Task: estimate the HISS result for Pt2Pd3Si4 (P3m1) (at 2.5 GPa).
Answer: volume 15.4 Å³/atom

Task: estimate the BEEF-vdW result for BaSrMnZn2As2O2 (I4mm) (-0.5% biaxial strain in the (001) plane).
Answer: net moment 0.53 μB/atom

Task: estimate the PET-OMat-S (machine-learned potential) result for AlB2-type chromium diboride (+1.5% (0001) biaxial strain).
Answer: lowest optical phonon at the zone centre (negative if imaginary) 389.6 cm⁻¹

Q: What does MACE-MPA-0 (machine-learned potential) give for HfGeSi₄N₈ (Pm)?
A: The bulk modulus is 192 GPa.

Q: What does GGA-PBEsol give for Mg₂AgF₅ (magnesium silver fluoride) (Cmcm) (-1% (001) biaxial strain)?
A: The theoretical band gap is 2.08 eV.

Task: estimate the r2SCAN meta-GGA result for the V-Pd compound VPd₅ (Cmmm) (-1.6% (100) biaxial strain).
Answer: spin polarisation near the Fermi level 48.21 %, largest spin moment on one atom 1.540 μB, energy relative to the unstrained cell 4.562 meV/atom and mean in-plane stress, positive in tension -3.293 GPa

Task: estimate the WC result for Na2ZnSnSe4 (I-42m) (at 4 GPa).
Answer: mean electron mass 0.39 m_e

Q: What does r2SCAN meta-GGA give for Ga6AlN6Sb (R3m)?
A: The volume is 13.6 Å³/atom.

Q: What does HSE06 hybrid DFT give for RaAs₂O₆ (P3̄1m)?
A: The mean electron mass is 0.40 m_e.

Q: What does GGA-PBEsol give for the Ta-Zr-W compound Ta₄Zr₃W (P4/mmm)?
A: The volume is 18.8 Å³/atom.

Task: estimate the r2SCAN meta-GGA result for TiNb3S4Se4 (P3m1).
Answer: density of states within about 0.4 eV of the Fermi level 0.371 states/eV per atom, spin polarisation near the Fermi level -36.64 % and largest spin moment on one atom 0.525 μB

Task: estimate the GGA-PBEsol result for the Au-Pt compound Au₇Pt (I4/mmm).
Answer: bulk modulus 187 GPa

Q: What does r2SCAN meta-GGA give for YLuLa₂O₆ (yttrium lutetium lanthanum oxide) (P3̄m1)?
A: The onset of strong absorption (10 per μm) is 4.798 eV, the reflectance at 589 nm is 12.56 %, the refractive index at 589 nm is 2.098, the extinction coefficient at 589 nm is 0.000, the refractive index at 193 nm is 2.792 and the extinction coefficient at 193 nm is 1.010.

Q: What does GGA-PBEsol give for Rb2PdH6 (Fm-3m)?
A: The hole mass (harmonic mean over directions) is 3.538 m_e.

Task: estimate the HSE12+SOC result for C₃H₃BrN₂O₃ (P2₁/m).
Answer: mean electron mass 3.94 m_e

Q: What does SevenNet-0 (machine-learned potential) give for CoAgNi5 (R3m)?
A: The bulk modulus is 165 GPa.

Task: estimate the GGA-PBEsol result for UNiP2 (P4/nmm) (+0.5% biaxial strain in the (001) plane).
Answer: net moment 0.27 μB/atom

Q: What does HSE06 hybrid DFT give for TlGaF6 (R-3) (+1.5% biaxial strain in the (0001) plane)?
A: The mean electron mass is 0.53 m_e.

Q: What does r2SCAN meta-GGA give for ordered Sr₀.₅Ca₀.₅RuO₃ (P4/mmm) (remark: doubtful: two programs disagree under PBEsol)?
A: The extinction coefficient at 193 nm is 1.298.

Q: What does GGA-PBEsol give for NbWZr₂S₈ (niobium tungsten zirconium sulfide) (P3m1)?
A: The density of states within about 0.4 eV of the Fermi level is 0.361 states/eV per atom.

Q: What does EAM (force field) give for the Ni-Au-Pd-Al compound NiAuPd₃Al (P6̄m2)?
A: The volume is 15.2 Å³/atom.

Task: estimate the mBJ result for PbSnCdSe₃ (lead tin cadmium selenide) (P2₁/m).
Answer: hole mass (harmonic mean over directions) 0.527 m_e

Task: estimate the SevenNet-0 (machine-learned potential) result for TaNi7 (Fm-3m) (+1.5% uniaxial strain along [110]).
Answer: volume 11.7 Å³/atom

Q: What does PBEsol+SOC give for the Ce-Cu-Cd compound CeCuCd (P6̄2m)?
A: The density of states within about 0.2 eV of the Fermi level is 2.483 states/eV per atom and the largest spin moment on one atom is 0.045 μB.

Task: estimate the PET-OMAD-S (machine-learned potential) result for ordered CuGa₀.₅Al₀.₅Se₂ (Aem2).
Answer: volume 21.5 Å³/atom

Q: What does OFR2 give for Hf4CrC2N3 (I4mm) (remark: not the ground state; doubtful: the cell isn't fully relaxed)?
A: The density of states within about 0.2 eV of the Fermi level is 0.544 states/eV per atom and the largest spin moment on one atom is 0.001 μB.

Q: What does r2SCAN meta-GGA give for C4H12Cl2CoN20 (P4nc) (at 4 GPa)?
A: The volume is 8.8 Å³/atom.
In the lab, C4H12Cl2CoN20 (P4nc) at ambient pressure shows a volume of 10.23 Å³/atom (153 K, diffraction).

Q: What does M08-SO give for CdTiSi2O7 (C2)?
A: The theoretical smallest direct gap is 8.166 eV and the median energy of the optical transitions is 14.91 eV.

Q: What does GGA-PBEsol give for In₃Ga₂N₂As₃ (Cm)?
A: The density of states within about 0.2 eV of the Fermi level is 0.096 states/eV per atom.

Q: What does WC give for ordered Mg₀.₂₅Hg₀.₇₅S₀.₅Se₀.₅ (Fmm2) (fixed MgCd₃S₂Se₂ cell) (remark: doubtful: the gap is so narrow that the bands may be crossed or inverted)?
A: The theoretical smallest direct gap is 0.053 eV.

Q: What does r2SCAN meta-GGA give for C6H4BrNO (P21) (at 1 GPa)?
A: The theoretical smallest direct gap is 0.903 eV.

Task: estimate the GGA-PBEsol result for ordered Zr₀.₇₅Ti₀.₂₅O₂ (Pmm2) (remark: doubtful).
Answer: mean electron mass 2.57 m_e